{"formula": "Mg2SiO4", "sg": "P-3m1", "case": "under uniaxial strain of -2.4% in the [1-100] direction", "xc": "PBEsol", "remark": "without LO-TO splitting", "top zone-centre optical mode [cm^-1]": 959, "expt.": "unstrained Mg2SiO4 (Fd-3m): highest zone-centre phonon = 834 cm⁻¹ (Raman)"}
{"formula": "K3TaTe4", "sg": "I-43m", "xc": "PBEsol", "conduction-band effective mass [m_e]": 0.75}